Calculated properties

* cobalt tin telluride (CoSnTe) (Pbca, no. 61): r2SCAN energy of formation -0.08 eV per atom
* nickel cadmium boride (Ni5CdB4) (C2/m, no. 12): r2SCAN density 8.06 g/cm³, energy above competing phases 40 meV/atom, cohesive energy 5.12 eV/atom, states at Fermi level 0.35 per eV per atom
* Mg2PdAu5Zn2Al2 (P-3m1, no. 164): r2SCAN volume 15.9 Å³ per atom
* Ca2LaYGa2O8 (P2_1/m, no. 11): r2SCAN net moment 0.00 μB per atom
* HgInGaSnP4 (I-4): r2SCAN+rVV10 binding energy of a hydrogen-like donor 4.0 meV, orbital radius of a hydrogen-like donor 122.0 Å, static permittivity that screens a point charge 14.7
* rhenium oxide (ReO2) (Pbcn, no. 60): HSE06 calculated least direct gap 1.50 eV
* strontium hafnium nitride (SrHfN2) (P4/nmm, no. 129): r2SCAN net moment 0.00 μB per atom
* rubidium gallium hydride (RbGaH3) (P2_1/c, no. 14): DD-r2SCANH with spin-orbit coupling calculated band gap 5.93 eV
* lead iodide (PbI2) (Ibam, no. 72): HSE06+D3 volume 39.0 Å³ per atom [expt.: PbI2 (R-3m): volume 41.84 Å³/atom (diffraction)]
* Mg2Ti7O2N7 (I4/mmm, no. 139), (001)-oriented surface: r2SCAN adsorption energy of whole H2 in r2SCAN -0.10 eV
* CsMgScSe2S (P2/m, no. 10): r2SCAN+rVV10 volume 24.9 Å³ per atom
* nickel palladium phosphide (NiPdP4) (P-1, no. 2): r2SCAN+rVV10 calculated band gap 0.43 eV
* potassium beryllium fluoride (K3BeF5) (I4/mcm, no. 140): PBEsol shear modulus 18 GPa, Young's modulus 46 GPa
* magnesium titanium vanadium oxide (MgTiVO4) (P4_122, no. 91): HSE06 calculated band gap 1.66 eV
* BaLa2GeS2 (P-3m1, no. 164): r2SCAN shear modulus 33 GPa, Young's modulus 83 GPa
* CoZr4(AsO4)6 (Pc, no. 7): r2SCAN+U bulk modulus 40 GPa